- TiHfSr₂O₆ in I4/m: DFT (PBEsol) theoretical density 6.551 g cm⁻³, mean nearest-neighbour (NN) spacing 2.098 Å, a-axis length 5.601 Å, c-axis length 8.042 Å, mean distance between the hafnium site and the 6 closest atoms 2.058 Å
- CdSnSeTe in R3m, on the lattice of SnZnSeTe: DFT-LDA DOS within ~0.2 eV of EF 0.225 states/eV per atom, average band velocity magnitude at EF 6.357 10⁵ m/s
- ordered In₀.₇₅Ga₀.₂₅P in P4̄3m: DFT (PBEsol) theoretical density 4.659 g cm⁻³, mean nearest-neighbour (NN) spacing 2.443 Å, a-axis length 5.767 Å, mean distance between the indium site and the 4 closest atoms 2.536 Å
- Mg3CdTe4 in P-43m: PBE+D3(BJ) calculated direct gap Eg,dir 1.768 eV; vs measured: Mg3CdTe4 (alloy, F-43m): band gap = 2.8 eV (film)
- h-BN in P63/mmc: B3LYP calculated VBM–CBM gap 5.19 eV; vs measured: band gap = 6.0 eV (hexagonal, direct)
- MnNiSb in I4̄m2: DFT (PBE) (remark: not the ground state) DOS within ~0.4 eV of EF 0.564 states/eV per atom, maximum local spin moment 3.747 μ_B; vs measured: MnNiSb (F-43m): ordered moment = 3.79 μB (for Mn, at 15 K, by polarised neutron scattering)
- MoTaHfC₃ in C2/m: WC DOS within ~0.4 eV of EF 0.390 states/eV per atom
- ordered Sn₀.₅Si₂.₅C in Cm: RPBE DOS within ~0.2 eV of EF 0.074 states/eV per atom
- VTa₅C₆ in C2/m: DFT (PBEsol) E_f -0.63 eV atom⁻¹
- NbPbO₃ in Pm3̄m: AM05 volume 13.4 Å3/atom
- ordered NiGe₀.₅Si₀.₅ in Pmc2₁, +3% uniaxial strain along [001]: SCAN DOS within ~0.2 eV of EF 0.308 states/eV per atom
- TlCsF₂ in P4/mmm: HSE06@PBE calculated direct gap Eg,dir 4.578 eV